Calculated properties

Calculations on trirutile magnesium tantalate with DFT-r2SCAN yield a highest mode slope of 4.5 cm-1/GPa, a highest mode Gruneisen parameter of 0.99, a least Gruneisen parameter of modes from 50 cm-1 of -5.0 and a bulk modulus of 195 GPa. Measurements on it find a bulk modulus of 205.8 GPa (powder, high-pressure synchrotron X-ray diffraction).
With DFT-r2SCAN, we obtain for Sc₅Rh₄Si₁₀ [P4/mbm] a highest mode slope of 7.0 cm-1/GPa, a highest mode Gruneisen parameter of 1.97, a least Gruneisen parameter of modes from 50 cm-1 of -1.1 and a bulk modulus of 139 GPa.
With DFT-r2SCAN, we obtain for fergusonite yttrium niobate [C2/c] a highest mode slope of 2.8 cm-1/GPa, a highest mode Gruneisen parameter of 0.51, a least Gruneisen parameter of modes from 50 cm-1 of -0.84 and a bulk modulus of 148 GPa.
With DFT-r2SCAN, we obtain for SrBiSbO₆ [P-31c] a highest mode slope of 5.4 cm-1/GPa, a highest mode Gruneisen parameter of 0.68, a least Gruneisen parameter of modes from 50 cm-1 of -0.73 and a bulk modulus of 81 GPa.
Calculations on strontium orthoborate (Sr₃(BO₃)₂) [R-3c] with DFT-r2SCAN yield a highest mode slope of 3.9 cm-1/GPa, a highest mode Gruneisen parameter of 0.22, a least Gruneisen parameter of modes from 50 cm-1 of -0.25 and a bulk modulus of 70 GPa.
Calculations on EuFe₂P₂ [I4/mmm] with DFT-r2SCAN (remark: In frozen waves, with the same functional and other k-points, the mode nearest to the one at 180 cm⁻¹ lies at 202, so that frequency is doubtful) yield a highest mode slope of 6.5 cm-1/GPa, a highest mode Gruneisen parameter of 1.10, a least Gruneisen parameter of modes from 50 cm-1 of 0.66 and a bulk modulus of 62 GPa.
With DFT-r2SCAN, we obtain for antifluorite magnesium stannide [Fm-3m] a highest mode slope of 6.8 cm-1/GPa, a highest mode Gruneisen parameter of 1.40, a least Gruneisen parameter of modes from 50 cm-1 of 1.4 and a bulk modulus of 46 GPa. Experiment gives it a bulk modulus of 41.66 GPa (298 K, adiabatic).
Calculations on YAB (YAB) [R32] with DFT-r2SCAN yield a highest mode slope of 4.8 cm-1/GPa, a highest mode Gruneisen parameter of 0.69, a least Gruneisen parameter of modes from 50 cm-1 of -5.0 and a bulk modulus of 196 GPa.
Calculations on barium gallate (BaGa₂O₄) [Cmc2₁] with DFT-r2SCAN yield a highest mode slope of 2.5 cm-1/GPa, a highest mode Gruneisen parameter of 0.24, a least Gruneisen parameter of modes from 50 cm-1 of -0.14 and a bulk modulus of 77 GPa.
Calculations on güggenite (Cu₂MgO₃) with DFT-r2SCAN yield a highest mode slope of 3.1 cm-1/GPa, a highest mode Gruneisen parameter of 0.53, a least Gruneisen parameter of modes from 50 cm-1 of -0.1 and a bulk modulus of 101 GPa.
Calculations on Zn₂MoO₄(SeO₃) [P2₁] with DFT-r2SCAN yield a highest mode slope of 2.1 cm-1/GPa, a highest mode Gruneisen parameter of 0.10, a least Gruneisen parameter of modes from 50 cm-1 of -1.4 and a bulk modulus of 43 GPa.
With DFT-r2SCAN, we obtain for columbite-type magnesium metavanadate a highest mode slope of 3.9 cm-1/GPa, a highest mode Gruneisen parameter of 0.60, a least Gruneisen parameter of modes from 50 cm-1 of 0.15 and a bulk modulus of 149 GPa.